GaZnRh2 (210) in Fm-3m was studied in r2SCAN, where its γ_surf equals 2.16 J m⁻². Within RPBE, GaMoSi in Fdd2 (remark: −1.72 eV on another face) is found to have an adsorption energy of CO calculated with the RPBE functional of -1.41 eV. Within r2SCAN, Ba3PtO4 in Cmm2 is found to have a ΔEf of -2.29 eV/atom. Within r²SCAN+rVV10, Ti3ON in R3c is found to have a net magnetization of 0.00 Bohr magnetons per atom. cadmium germanium arsenide (CdGeAs2) in Pna2_1 was studied in HSE06, where its theoretical bandgap energy equals 0.58 eV. In experiments on CdGeAs2 (I-42d), the band gap is 0.57 eV. Within r2SCAN, W3Re in Cmmm is found to have a compression modulus of 335 GPa. pyrochlore holmium pyrogermanate was studied in HSE06 (remark: 4f levels left out), where its theoretical direct band gap equals 5.38 eV. Within r²SCAN+U, Mn3Co3Ni8O16 in C2/m is found to have a shear elastic modulus of 87 GPa and a Young modulus of 225 GPa. The (010) surface of Ti3GaN in Cmcm was studied in r2SCAN, where its γ_surf equals 2.42 J m⁻². Within r2SCAN, Ru3Sr2O8 in C2/m is found to have a mass density of 5.60 g/cm3, an energy above the lowest-energy combination of other phases of 39 meV atom⁻¹ and a cohesive energy Ec of 5.29 eV/atom. Within HSE06, zincblende gallium nitride is found to have a net magnetization of 0.00 Bohr magnetons per atom. InHf2N (20-21) in P6_3/mmc was studied in r2SCAN, where its γ_surf equals 1.63 J m⁻².